tetragonal Sr2FeTaO6 (P4/mmm), +0.5% uniaxial strain parallel to [100]; GGA-PBEsol; magnetization M 0.36 μB/atom
tetragonal SrVSb2 (I4/mmm), (110) in-plane biaxial strain of +0.5%; GGA-PBEsol; magnetization M 0.00 μB/atom
tetragonal Cr3GeP (P-42_1m); LDA (remark: doubtful); magnetization M 0.18 μB/atom
rhombohedral AgCrSeTe (R3m), under biaxial strain of +3% in the (0001) plane, other dimensions fixed; optB88-vdW; magnetization M 0.75 μB/atom
corundum V2O3, at the lattice parameters of Cr2O3; LDA; magnetization M 0.00 μB/atom
YCrCo8Si4 (I4/mcm); GGA-PBE; magnetization M 0.37 μB/atom
orthorhombic NbV3O8 (Cmmm); LDA; magnetization M 0.33 μB/atom
SbVS4 (P3m1); LDA; magnetization M 0.17 μB/atom
hexagonal EuNi3Ga2 (P6/mmm); PBE+U; magnetization M 1.16 μB/atom
tetragonal MnFeCo2Pt2Ni2 (P4/mmm); AM05; magnetization M 1.37 μB/atom
CrBr2 (P-1), +0.5% biaxial strain in the (001) plane; LDA; magnetization M 0.00 μB/atom
CoNiCu (Fmm2); LDA; magnetization M 0.70 μB/atom
cubic NiRuCuAl (F-43m); GGA-PBE; magnetization M 0.25 μB/atom
HfV (P-6m2); GGA-PBE; magnetization M 0.55 μB/atom
monoclinic YFe3Ga4O12 (C2); PBE+U; magnetization M 0.25 μB/atom
FeCoB2 (Pmn21); GGA-PBEsol; magnetization M 0.27 μB/atom
rhombohedral Co2PdNi4 (R-3m), (0001) in-plane biaxial strain of -1.2%; GGA-PBE; magnetization M 0.89 μB/atom
trigonal CdMn3Te4 (P-3m1); GGA-PBE (remark: not the ground state); magnetization M 1.58 μB/atom
tetragonal CrTi3ZrN5 (I4mm), (001) in-plane biaxial strain of -1.6%; r²SCAN+rVV10; magnetization M 0.23 μB/atom
Fe2AlB2 (Cmmm); GGA-PBE; magnetization M 0.53 μB/atom; vs experimental value: net moment 0.48 μB/atom (at 2 K, by magnetometry, on a single crystal)
β-Ti; LAK; magnetization M 1.54 μB/atom
monoclinic NiI2 (C2/m); r²SCAN; magnetization M 0.00 μB/atom
cubic PbRuO3 (Pm-3m); r²SCAN; magnetization M 0.45 μB/atom
monoclinic Ba3Fe2Ge4O14 (C2); r²SCAN; magnetization M 0.00 μB/atom
cubic MgMnO3 (Pm-3m); r²SCAN; magnetization M 0.60 μB/atom
orthorhombic MnNiSSe (Pmc2_1), -1% uniaxial strain parallel to [100]; LDA; magnetization M 0.76 μB/atom
MnS (Fm-3m); HSEsol (remark: not the ground state); magnetization M 2.48 μB/atom
CrSb2 (Pnn2), -3.6% uniaxial strain along [010], other dimensions held; GGA-PBEsol; magnetization M 0.00 μB/atom; vs experimental value: unstrained CrSb2 (I4/mcm): saturation moment per atom 0.4 μB (saturation moment)
orthorhombic RuAg (Cmmm); AM05 (remark: doubtful); magnetization M 0.00 μB/atom
hexagonal Gd2CoSi3 (P6/mmm); PBE+U; magnetization M 2.38 μB/atom
monoclinic V3Se4 (C2/m); GGA-PBE; magnetization M 0.29 μB/atom
rhombohedral NaLuMn6O8 (R3); r²SCAN; magnetization M 0.00 μB/atom